| Formula | Symmetry | System | Method | Remark | Result | observed |
|---|---|---|---|---|---|---|
| manganese gallate | C2/m | - | DFT-HSE06 | not the ground state | net spin moment 0.71 μ_B/atom | - |
| Pt4Pd5Zn4 | - | (110) surface slab, film thickness ~14 Å, plane indexed on the ordered lattice | optB88-vdW | - | density of states within about 0.2 eV of the Fermi energy 0.594 states/eV per atom | - |
| Sr4RuGaO8 | Cmmm | Na_Sr defect (site 2 of 2), doped with 25% sodium | DFT-r2SCAN | not the ground state | unit cell dimension a 5.494 Å; cell parameter along the b axis 12.34 Å; unit-cell edge length c 5.501 Å; doped-site bond distance d_avg, averaged over the 9 nearest neighbours 2.675 Å; atomic volume change ΔΩ/Ω_0 -2.123 % | - |
| Hf3Se2 | I4/mmm | 2D sheet, N = 2 layers | MS0 | - | density of states within about 0.2 eV of the Fermi energy 0.298 states/eV per atom | - |
| Sr3Ga2O6 | I4/mmm | - | DFT-PBEsol | - | atomic volume 13.5 Å^3/atom | - |
| Nb2PdS4 | P-1 | - | GFN1-xTB (tight binding) | - | atomic volume 16.7 Å^3/atom | - |
| TiAu2Zn2 | Cmcm | - | r²SCAN+SOC | - | atomic volume 15.8 Å^3/atom | - |
| LaYIn6 | P4/mmm | Zn_In defect (next to 8 In, 2 La and 2 Y), sublattice concentration 1/24 | r²SCAN+D3(BJ) | - | density of states within about 0.4 eV of the Fermi energy 0.425 states/eV per atom | - |
| La2Sc4Ge3O2 | I4/mmm | (101) surface, 12.6 Å film | DFT-r2SCAN | - | E_vac − E_F 2.64 eV | - |
| delafossite CuGaO2 | R-3m | Ag substituting for Cu, 14.3% Ag | DD-RSH-CAM | - | calculated maximum bandgap in the neighbourhood of the Fermi energy 3.054 eV; calculated energy gap between occupied and unoccupied states 3.054 eV | undoped CuGaO2 (R-3m): band gap 2.55 eV (powder, optical absorption) |
| Sr8PtBi5 | I-4 | neutral N_i defect, supercell size: 28 atoms | DFT-PBEsol | - | density of states within about 0.4 eV of the Fermi energy 0.232 states/eV per atom | - |
| ThNiAl | P-62m | (10-10)-oriented surface, 6.0 Å slab | MACE-MPA-0 (machine-learned potential) | - | surface energy γ 1.35 J m⁻² | - |
| LaCrOSe2 | C2/m | (010)-oriented surface, 7.7 Å slab | DFT-HSE06 | - | net spin moment 0.70 μ_B/atom | - |
| Mn2Fe3Ni2 | C2/m | (100)-oriented surface, 4.9 Å slab | SCAN+rVV10 | not the ground state; doubtful | E_vac − E_F 4.55 eV | - |
| Sr2RuTlO6 | C2/m | La_Sr defect, sublattice concentration 1/6 | r²SCAN+rVV10 | not the ground state | net magnetic moment of the simulation cell (spin only) 8 μB; maximum local spin moment 1.637 μB | - |
| NaO2Cl | C2/c | (100)-oriented surface, 8.7 Å slab | DFT (LDA) | - | ionization energy 5.28 eV | - |
| Pb2Ti3O8 | C2/m | - | DFT-PBEsol | - | K_0 95 GPa | - |
| scandium monotelluride | P6_3/mmc | - | r²SCAN+rVV10 | - | density of states within about 0.4 eV of the Fermi energy 0.634 states/eV per atom | - |
| Zr3Ru2NiGa3 | P-62m | - | optPBE-vdW | doubtful: it includes the strain energy of another functional's geometry | formation energy per atom -0.61 eV atom⁻¹ | - |
| TiWN | I4_1md | (110)-oriented surface, 7.4 Å slab | DFT-PBEsol | - | density of states within about 0.2 eV of the Fermi energy 0.751 states/eV per atom | - |
| CuGa4 | P3_121 | - | PET-OMat-S (machine-learned potential) | - | K_0 57 GPa | - |
| MgZn7S4Se4 | P1 | - | evGW0@r²SCAN | - | calculated maximum bandgap in the neighbourhood of the Fermi energy 3.113 eV; calculated energy gap between occupied and unoccupied states 3.113 eV | - |
| TaNb3Se3S3 | Pm | - | WC | doubtful: it includes the strain energy of another functional's geometry | enthalpy of mixing ΔH_mix from the Pm end members Nb4Se3S3 and Ta4Se3S3 -3.819 meV/atom | - |
| HfNi2As2 | P-3m1 | Pt_Ni defect, sublattice concentration 1/12 | DFT-r2SCAN | - | ΔE_sub 0.25 eV | - |